DFT results

Calculations on Ta₄CO₃ in No. 221 with DFT (LDA) yield a calculated band gap Eg of 0.00 eV.
With DSH, we obtain for KLi3O2 in Pn-3m a calculated band gap Eg of 5.65 eV.
Calculations on TaNbCo₁₀ in No. 12 with DFT-r2SCAN yield a calculated band gap Eg of 0.00 eV.
With DFT-PBEsol, we obtain for InAl₂P₂Sb in No. 8 a calculated band gap Eg of 0.97 eV.
Calculations on In₄P₂AsSb in No. 156 (at a pressure of 2 GPa) with DFT-HSE06 yield a calculated band gap Eg of 0.00 eV.
With DFT-r2SCAN, we obtain for Cd₂Cu in No. 123 a calculated band gap Eg of 0.00 eV.
Calculations on Al₅N₂As₃ in No. 119 (lattice parameters set to Ga₅N₂As₃ values) with DFT-HSE06 yield a calculated band gap Eg of 1.70 eV.
Calculations on NbIrCuPt in Pmmm with DFT-PBEsol yield a calculated band gap Eg of 0.00 eV.
With DFT-r2SCAN, we obtain for Ca₃SeC₃ in No. 65 (+1% axial strain in the [010] direction) a calculated band gap Eg of 0.56 eV.
With DFT-HSE06, we obtain for CsRbH₂Cl₄ in No. 97 a calculated band gap Eg of 6.60 eV.
Calculations on Au₅Cu₃ in No. 123 with DFT-PBEsol yield a calculated band gap Eg of 0.00 eV.
Calculations on Sc₂RuIn in No. 123 (at a pressure of 6 GPa) with WC yield a calculated band gap Eg of 0.00 eV.
With r²SCAN+D4+SOC, we obtain for Na₃Ca₃AsSb₂ in No. 189 a calculated band gap Eg of 1.53 eV.
With DFT-r2SCAN, we obtain for W3P2N in R32 a calculated band gap Eg of 0.00 eV.
Calculations on rhombohedral BiAlO₃ in No. 161 with PBEsol0 yield a calculated band gap Eg of 4.69 eV.
With evGW0@PBEsol, we obtain for KBiTe₂ in No. 160 (at a pressure of 3 GPa) a calculated band gap Eg of 1.76 eV.
With DFT-HSE06, we obtain for MgCdS₂ in No. 122 a calculated band gap Eg of 3.23 eV.
With DFT-PBEsol, we obtain for CaMo₂O₄ in No. 141 (+1.2% axial strain in the [100] direction) a calculated band gap Eg of 0.00 eV.
Calculations on W₂S₃Te in No. 156 (+1% axial strain in the [112̄0] direction) with HSE06+D3(BJ) yield a calculated band gap Eg of 0.74 eV.
With DFT-r2SCAN, we obtain for Sc₄InAl in No. 187 (+4.5% [0001]/[11̄00] shear strain) a calculated band gap Eg of 0.00 eV.
When YCuOSe (P4/nmm) at ambient pressure is measured, the optical gap is 2.58 eV (polycrystal, bulk sample). Calculations on YCuOSe in P4/nmm (at 5 GPa) with DFT-HSE06 yield a calculated band gap Eg of 2.65 eV.
Calculations on Ta₄CuGa in No. 97 with MS2 yield a calculated band gap Eg of 0.00 eV.
Calculations on YSO in No. 64 with DFT-HSE06 yield a calculated band gap Eg of 2.17 eV.
With DFT-PBEsol, we obtain for Mn₂FeGa in No. 216 (-3% biaxial strain parallel to (001)) (remark: doubtful) a calculated band gap Eg of 0.00 eV.
Calculations on SbAlNP in No. 17 (lattice parameters set to GaAlNP values) with DFT-r2SCAN yield a calculated band gap Eg of 0.00 eV.
Calculations on HfZrPd₃Ag in No. 44 with HSEsol yield a calculated band gap Eg of 0.00 eV.
Calculations on Ti₂MoSb in No. 123 with DFT-r2SCAN yield a calculated band gap Eg of 0.00 eV.
Calculations on CaSnTe₂ in No. 166 with GW (G₀W₀@r²SCAN) yield a calculated band gap Eg of 1.64 eV.
Experiment gives BeO (P63mc) a band gap of 10.6 eV. Calculations on BeO in No. 176 with DFT-HSE06 yield a calculated band gap Eg of 8.30 eV.
Experimentally, CoTe2 (Pnnm) has a band gap of 0 eV (a metal, no gap). With OFR2, we obtain for pyrite-type CoTe₂ a calculated band gap Eg of 0.00 eV.
With HISS, we obtain for Sn₂SiGeO₈ in No. 119 a calculated band gap Eg of 5.17 eV.
With r²SCANh, we obtain for CdPo in No. 216 a calculated band gap Eg of 0.39 eV.